| crystal | symmetry | system | method | remark | result | experiment |
|---|---|---|---|---|---|---|
| Mo-Al compound Mo5Al22 | Fdd2 | neutral Al monovacancy (V_Al), 16b site (0.02, 0.24, 0.58), under Al-rich conditions | r2SCAN meta-GGA | - | defect formation energy without geometry optimisation 2.21 eV; Δμ_tot 0.0 μ_B | - |
| InP (indium phosphide) | - | substitutional O impurity at the P site (O_P) | DD-RSH-CAM | - | photoluminescence linewidth at 300 K for recombination of a valence-band hole with the defect in charge state 0 0.22 eV | - |
| SrTiO3 (strontium titanium oxide) | Imma | (011) face, SrO2-terminated, with Ti beneath, from the bulk band edges | HSE06 hybrid DFT | - | VBM depth below vacuum 5.72 eV | SrTiO3 (cubic perovskite, Pm-3m): ionisation energy = 7.5 eV ((001) face, photoelectron spectroscopy) |
| Li3SmSb2 (lithium samarium antimonide) | P-3m1 | substitutional Mg impurity at the Li site (Mg_Li), 2d site at (1/3, 2/3, 0.15), at the chemical potential limit minimizing the defect formation energy | r2SCAN with HSE06 band edges | - | E_form at the VBM (q = +1) 0.15 eV; E_form at the VBM (q = 0) 0.22 eV | - |
| Pu2VCl8 | C2/m | - | r2SCAN+U+rVV10 | - | energy of exfoliation 12.0 meV Å⁻²; E_exf 50 meV atom⁻¹; ionization potential (IP) of the isolated layer 5.90 eV; electron affinity (EA) of a single layer 5.35 eV | - |
| natrotantite (Na2Ta4O11) | - | Ta interstitial (Ta_i) | HSE06 hybrid DFT | - | (3+/5+) thermodynamic transition level above the valence band edge 3.67 eV; (3+/5+) thermodynamic transition level below the conduction band edge 1.34 eV; (2+/3+) thermodynamic transition level above the valence band edge 4.16 eV; (2+/3+) thermodynamic transition level below the conduction band edge 0.85 eV; (+/2+) thermodynamic transition level above the valence band edge 4.19 eV; (+/2+) thermodynamic transition level below the conduction band edge 0.83 eV | - |
| In2SnO5 (indium tin oxide) | Cmcm | substitutional Al impurity at the Sn site (Al_Sn) | r2SCAN with HSE06 band edges | further charges may be stable | ZPL of the conduction-band-to-defect transition (initial charge state 0) 1.51 eV; reorganization energy for electron capture by the q = 0 defect 0.98 eV; ⟨ħω⟩ (e⁻ capture, initial q = 0) 60 meV; lower limit on the Huang–Rhys factor for electron capture by a center of charge 0 16.5; classical CC-diagram barrier to nonradiative electron trapping by a defect of charge 0 0.07 eV | - |
| wurtz-stannite Ag2CdGeS4 | - | substitutional In impurity at the Cd site (In_Cd), growth conditions most conducive to defect formation | r2SCAN with HSE06 band edges | - | E_form at the VBM (q = +1) -0.75 eV; E_form at the VBM (q = -1) 2.65 eV | - |
| YAuGe (yttrium gold germanide) | P63mc | (0001) face, terminated by a half layer of Y, with Ge beneath | r2SCAN meta-GGA | - | vacuum work function 2.50 eV | - |
| C9H10AgNO2 | P21 | (011) face, H-terminated, with H, a half layer of H and C2H beneath, from the bulk band edges | r2SCAN+rVV10 | - | electron affinity 1.72 eV | - |
| rutile GeO2 | - | migration of the Si_Ge–V_Ge pair, net charge -4 | HSE06 hybrid DFT | - | migration energy (Em) parallel to [0 0 1] 2.67 eV; peak energy of the highest guest-atom jump 1.82 eV | - |
| Ba2Ag(PO4)2 | C2/m | (20-1) face, Ba-terminated, with O beneath, from the bulk band edges | r2SCAN meta-GGA | - | electron affinity 3.61 eV | - |
| kesterite Cu2BeSnSe4 | - | Be monovacancy (V_Be), growth conditions most conducive to defect formation | r2SCAN with HSE06 band edges | further charges may be stable | E_form at the VBM (q = 0) 1.65 eV; E_form at the VBM (q = -1) 1.73 eV; E_form at the VBM (q = -2) 2.14 eV | - |
| HfO2 | Pca21 | Ca migration by the interstitial mechanism, polar orthorhombic, charge +2 | r2SCAN meta-GGA | r2SCAN's barrier changed by +0.47 eV from the smaller supercell to the larger, so it may not be converged in the cell's size | migration energy (Em) parallel to [0 0 1] 2.17 eV; upper-bound migration energy Em parallel to the (0 1 0) plane 2.30 eV; upper bound for the barrier height of long-range 3-D migration 2.58 eV | - |
| ZnInGaO4 | R3m | Zr on Zn's site | HSE06 hybrid DFT | further charges may be stable | (+/2+) thermodynamic transition level above the valence band edge 2.92 eV; (+/2+) thermodynamic transition level below the conduction band edge 0.11 eV; (0/+) thermodynamic transition level above the valence band edge 3.00 eV; (0/+) thermodynamic transition level below the conduction band edge 0.03 eV | - |
| Ba3SrCa2Te6 | C2/m | (512) surface, ending in BaSrTe2 (out of Ba3SrCa2Te6) over Ba2SrCaTe4 (out of Ba3SrCa2Te6) and Ba3SrCa2Te6, from the bulk band edges | r2SCAN+rVV10 | - | VBM depth below vacuum 4.46 eV | - |
| Y2BiO5 | P21/c | (321) surface, ending in 3 O (out of Y2O10) over YBi, Y2O7 (out of Y2O10) and YBi | r2SCAN meta-GGA | - | scalar surface stress ½ Tr f (positive if tensile) 1.6 N/m | - |
| SrMg3SiN4 | I41/a | Si monovacancy (V_Si) | HSE06 hybrid DFT | - | (3+/4+) thermodynamic transition level above the valence band edge 0.16 eV; (3+/4+) thermodynamic transition level below the conduction band edge 3.60 eV; (2+/3+) thermodynamic transition level above the valence band edge 0.98 eV; (2+/3+) thermodynamic transition level below the conduction band edge 2.78 eV; (+/2+) thermodynamic transition level above the valence band edge 1.83 eV; (+/2+) thermodynamic transition level below the conduction band edge 1.93 eV | - |
| 6H-perovskite Ba3CaSb2O9 | - | (010) face, terminated by Ba2O2 (out of Ba2Sb2O2), with 2 O, 2 Sb (out of Ba2Sb2O2) and 4 O beneath, from the bulk band edges | HSE06 hybrid DFT | - | electron affinity 0.39 eV | - |
| Y0.125Sb1.875S3 | Pnma | disordered solid solution | HSE06 hybrid DFT | - | computed Eg (with SOC) 1.83 eV | - |
| Ru2Ge3 (ruthenium germanide) | Pbcn | (010) face, terminated by 2 Ge, with 2 Ru beneath, from the bulk band edges | r2SCAN meta-GGA | - | electron affinity 3.64 eV | - |
| cubic perovskite CsCaF3 | Pm-3m | substitutional S impurity at the F site (S_F) | r2SCAN with HSE06 band edges | further charges may be stable | (-/0) thermodynamic transition level above the valence band edge 4.99 eV; (-/0) thermodynamic transition level below the conduction band edge 4.25 eV | - |
| UCu2Ge2 | I4/mmm | (103) surface, ending in Cu over Ge | r2SCAN meta-GGA | - | γ_surf 1.13 J m⁻² | - |
| CsTmCdTe3 (cesium thulium cadmium telluride) | Cmcm | (010) face, terminated by a half layer of Cs, with 2 Te beneath, from the bulk band edges | HSE06 hybrid DFT | 4f levels left out | VBM depth below vacuum 2.95 eV | - |
| zircon-type DyCrO4 | - | - | r2SCAN meta-GGA | 4f levels left out | total moment (4f moments not included) 1 μB per formula unit; magnetic polarization J with 4f moments omitted 0.15 T; spin polarization P at EF (%, excl. 4f moments) 100 | - |
| 1T-HfSe2 | P-3m1 | neutral Hf vacancy, Hf-rich | r2SCAN+rVV10 | - | formation energy E_f 7.53 eV | - |
| monoclinic Sc2O3 | - | substitutional Mg impurity at the Sc site (Mg_Sc), lattice site 4i, frac. coords [0.47, 0, 0.18] | HSE06 hybrid DFT | - | (-/+) thermodynamic transition level above the valence band edge 0.75 eV; (-/+) thermodynamic transition level below the conduction band edge 4.48 eV | - |
| BaSrCu2Se2F2 | P4mm | F vacancy | r2SCAN with HSE06 band edges | - | number of unpaired electrons (q = +1) 0.00; number of unpaired electrons (q = 0) 1 | - |
| Mg2In | P-62m | (0001) surface, ending in Mg3In2 over Mg3In | r2SCAN meta-GGA | - | vacuum work function 3.57 eV | - |
| Y6Ge2Te3S | C2/m | (11-2) face, terminated by 3 Y, with Ge2Te3S beneath | r2SCAN+rVV10 | - | vacuum work function 3.26 eV | - |
| TaOI2 | C2/m | - | r2SCAN+rVV10 | - | energy of exfoliation 16.2 meV Å⁻²; E_exf 58 meV atom⁻¹; ionization potential (IP) of the isolated layer 5.29 eV | - |
| BaCaZnP2 (barium calcium zinc phosphide) | Cmc21 | (100) face, BaCaZnP2-terminated, with BaCaZnP2 beneath | r2SCAN+rVV10 | - | displacement of surface calcium atoms away from the middle of the slab -0.22 Å; displacement of surface barium atoms away from the middle of the slab 0.11 Å; displacement of surface zinc atoms away from the middle of the slab -0.24 Å | - |